Simulation summary

At the rev-vdW-DF2+U level, ordered Zr0.5Ti0.5GeO4 (Immm) (under an applied pressure of 10 GPa) shows a calculated smallest direct gap of 1.626 eV.

According to LDA, MgZn2WN4 (I-42m) has a calculated smallest direct gap of 2.211 eV.

At the HSEsol level, Ga4BAs5 (I-4m2) (at the lattice parameters of Ga4BP5) shows a calculated smallest direct gap of 0.949 eV.

According to HSE, CaHgBr2 (R-3m) has a calculated smallest direct gap of 4.233 eV, a mh* (harmonic average over directions) of 1.294 mₑ, a stiffness matrix element C11 of 18.93 GPa, a stiffness matrix element C12 of 4.00 GPa, a stiffness matrix element C13 of 0.30 GPa and a stiffness matrix element C33 of 1.71 GPa.

At the LC-ωPBE level, Lu3ScC2F4 (Cm) shows a calculated smallest direct gap of 6.646 eV.

According to GGA-PBEsol, Cs2CdSnBr6 (Fm-3m) (at the lattice parameters of Cs2CdSnCl6) has a calculated smallest direct gap of 1.799 eV.

According to r2SCANh+SOC, NaGeP (R3m) has a calculated smallest direct gap of 2.334 eV.

According to HISS, CdMg2S2Se (R3m) (under an applied pressure of 2 GPa) has a calculated smallest direct gap of 3.112 eV.

At the GW (G0W0 from r2SCAN) level, ScZn3InO6 (R3m) shows a calculated smallest direct gap of 3.066 eV.

At the r2SCAN+SOC level, CaIn2PbBr6 (R3) (-1.5% axial strain in the [0001] direction) shows a calculated smallest direct gap of 2.787 eV.

According to HSE, ordered AlP0.6Sb0.4 (I-4m2) has a calculated smallest direct gap of 1.534 eV.

According to N12-SX, HP1-SiS2 (+0.8% axial strain in the [010] direction) has a calculated smallest direct gap of 4.595 eV.

Experimentally, CdSnO3 (Pnma) has an optical gap of 3.0 eV (at an unstated temperature). According to HSE, CdSnO3 (R-3c) has a calculated smallest direct gap of 2.516 eV.

At the HSE level, ordered GeSe0.5Te0.5 (R3m) shows a calculated smallest direct gap of 1.475 eV.

At the HSE level, Ag2GaBO4 (I-4) (+1.5% (001) biaxial strain, out-of-plane dimension fixed) shows a calculated smallest direct gap of 2.409 eV, an E(ε) − E(0) of 4.952 meV per atom and an average in-plane stress (σxx + σyy)/2 (tensile > 0) of 4.510 GPa.

According to HSE, Cd2Hg2SeS2Te (Pm) (-1% uniaxial strain along [010]) has a calculated smallest direct gap of 0.269 eV.

At the HSE level, BaSr2O3 (Immm) shows a calculated smallest direct gap of 3.942 eV.

According to evGW@r2SCAN, Ge2BiSbSe5 (Cm) (+1% axial strain in the [100] direction) has a calculated smallest direct gap of 0.511 eV.

At the M05 level, B2CSe (I-42d) (on the lattice of B2CS) shows a calculated smallest direct gap of 2.145 eV.

According to HSE06+D3(BJ), LuH2Br (R-3m) has a calculated smallest direct gap of 2.730 eV, a mh* (harmonic average over directions) of 0.242 mₑ, a GH of 30.05 GPa, a VRH-averaged elastic modulus E of 74.36 GPa, a stiffness matrix element C11 of 153.3 GPa and a stiffness matrix element C12 of 36.49 GPa.

According to DD-r2SCANH, In2Se5 (I4/m) has a calculated smallest direct gap of 2.251 eV.

In experiments on unstrained SiC (3C, F-43m), the smallest direct gap is 6.0 eV (298 K). At the GGA-PBEsol level, 3C-SiC (F-43m) (+1% biaxial strain in the (111) plane, other dimensions held) shows a calculated smallest direct gap of 4.376 eV.

At the HSE level, CsSnF3 (R3c) shows a calculated smallest direct gap of 4.967 eV.

According to LDA, ordered CuIn0.5Ga0.5S2 (I-4) has a calculated smallest direct gap of 0.311 eV.

According to GGA-PBEsol, ordered Sc0.75In0.125Al0.125N (R3m) has a calculated smallest direct gap of 1.081 eV.

According to HISS, Pb2SiO4 (I4/mmm) has a calculated smallest direct gap of 3.461 eV and a mh* (harmonic average over directions) of 0.703 mₑ.

According to HSE06+D3(BJ), Ca2PbBr6 (C2/m) has a calculated smallest direct gap of 4.304 eV, a GH of 8.94 GPa, a VRH-averaged elastic modulus E of 23.16 GPa and a Voigt-Reuss-Hill Poisson ratio ν_VRH of 0.295.

At the r²SCAN level, MgTl2SeSTe2 (P1) shows a calculated smallest direct gap of 0.717 eV.

At the GGA-PBEsol level, Cs2CdO2 (I4/mmm) (on the lattice of Rb2CdO2) shows a calculated smallest direct gap of 1.870 eV.

According to r²SCAN, LiRhF4 (Cmmm) (uniaxial ε_[010] = +2.4%, ε⊥ = 0) has a calculated smallest direct gap of 1.912 eV.

According to HSE, AlB2P2As (Imm2) has a calculated smallest direct gap of 1.040 eV.

In the lab, BaO (NaCl type, Fm-3m) shows a smallest direct gap of 3.98 eV (single crystal, 2 K, direct gap at X point). At the M08-HX level, BaO (P63/mmc) shows a calculated smallest direct gap of 4.973 eV.